| formula | space group | system | lab value | functional | remark | volume per atom [Å³/atom] |
|---|---|---|---|---|---|---|
| ordered MoS0.5Se1.5 | Pmn21, orthorhombic | biaxially strained by -1.6% in the (001) plane | - | GFN1-xTB (tight binding) | doubtful: it relaxed to a cell whose proportions differ from the given one's by over 8% | 19 |
| InGa2AlO6 | Cm | -2% uniaxial strain along [001] | - | MACE-MPA-0 (machine-learned potential) | - | 11 |
| Co7Ni | Pmm2 | +0.75% biaxial strain in the (001) plane | - | PET-OMat-S (machine-learned potential) | - | 11 |
| AlCuCoW | P4mm, tetragonal | - | - | MACE-MPA-0 (machine-learned potential) | doubtful: it relaxed to a cell whose proportions differ from the given one's by over 8% | 13 |
| YCu4Al8 | I4/mmm | - | - | DFT (PBE) | - | 15 |
| B1 PbS | - | - | volume 25.91 Å³/atom (150 K, diffraction) | DFT-LDA | - | 25 |
| ordered W0.25Mo0.75S0.5Te1.5 | Imm2, orthorhombic | uniaxial [100] strain of -0.75% | - | rev-vdW-DF2 | - | 23 |
| Sn2CuAg5 | Pmm2, orthorhombic | uniaxial [100] strain of +1.2% | - | PET-MAD-S 1.6 (machine-learned potential) | - | 18 |
| GeSiO4 | P-421m | - | - | r2SCAN+D3(BJ)-ATM | - | 8 |
| SnBi4Te7 | P-3m1 | - | - | GFN1-xTB (tight binding) | - | 29 |
| rock-salt GaN | Fm-3m, cubic | - | GaN (P63mc): volume 11.52 Å³/atom (diffraction) | PBE+D3 | - | 10 |
| B5N2As3 | Imm2, orthorhombic | under 4 GPa | - | PET-OMat-S (machine-learned potential) | - | 10 |